Computed values

Measurements on C32H22Br2O2 (P-1) find a volume of 10.48 Å³/atom (153 K, diffraction). C32H22Br2O2 (P-1) was studied in HSE06+D3(BJ), where its average volume per atom equals 10.2 Å3/atom.

Within DFT-PBEsol, Al₄As₄B₃Sb₃ (R3m, rhombohedral) is found to have a formation energy of 0.08 eV per atom.

the Mo-Ni-Ag-Al compound MoNiAg₂Al₆ (Amm2, orthorhombic) (pressurized to 3 GPa) was studied in HISS, where its average volume per atom equals 14.6 Å3/atom.

Measurements on Ba2MgMoO6 (Fm-3m) find a band gap of 2.7 eV (powder, diffuse reflectance). Within DD-RSH-CAM, double perovskite Ba₂MgMoO₆ is found to have a calculated VBM–CBM gap of 4.53 eV.

CGe₃Si₂ (P3m1, trigonal) (+3% [0001] uniaxial strain) was studied in DFT-PBEsol, where its density of states within about 0.4 eV of the Fermi energy equals 0.187 states/eV per atom, its elastic strain energy equals 10.17 meV per atom and its uniaxial stress σ (positive in tension) equals 5.953 GPa.

Measurements on FePt (P4/mmm) find an ordered moment of 2.8 μB (for Fe, by neutron diffraction, on a bulk sample). L10 FePt (P4/mmm, tetragonal) (+0.8% (001) biaxial strain) was studied in optB88-vdW (remark: not the ground state), where its density of states within about 0.4 eV of the Fermi energy equals 1.307 states/eV per atom and its max. atomic spin moment m_s equals 2.905 Bohr magnetons.

Within r²SCAN+rVV10, C7H5NO5 (P-1) (remark: doubtful) is found to have an electron band mass of 3.39 m₀.

YSc₄InN₆ (yttrium scandium indium nitride) (P3m1, trigonal) was studied in DFT (r2SCAN), where its Debye temperature (elastic) equals 723.0 K.

Within DFT-PBEsol, Hg₃S₅Se₂Zn₄ (R3m, rhombohedral) is found to have an average volume per atom of 22.6 Å3/atom.

Hf2PdO (Cmcm) was studied in SevenNet-l3i5 (machine-learned potential), where its bulk modulus K equals 160 GPa.

Within EV93, ScPd3B (Pm-3m) is found to have a calculated VBM–CBM gap of 0.00 eV.

Measurements on Cu2GeS4Sr (trigonal) find a density of 4.12 g/cm³ (from lattice parameters, X-ray). Within hybrid DFT (HSE06), Cu₂GeS₄Sr (I4̄2m, tetragonal) is found to have a crystallographic density D_x of 4.181 g/cm³, an average nearest-neighbor distance of 2.353 Å, an a-axis lattice constant of 6.307 Å, a lattice constant c of 8.298 Å and an average distance from the Sr site to its 4 nearest neighbors of 2.980 Å.

AsC₂GaMn₄ (P6̄m2, hexagonal) (nonmagnetic calculation) was studied in BEEF-vdW, where its average volume per atom equals 11.1 Å3/atom.

Within MACE-MPA-0 (machine-learned potential), Ba₂CoOsO₆ (barium cobalt osmium oxide) (I4/mmm, tetragonal) (using the Sr₂CoOsO₆ cell parameters) is found to have a bulk modulus K of 157 GPa.

FrCrSe2 (R-3m) was studied in DFT (r2SCAN), where its Debye temperature (elastic) equals 229.9 K.

Within GAM, LiNbRuGe (F-43m) (remark: without LO-TO splitting) is found to have an ω_max(Γ) of 504 1/cm.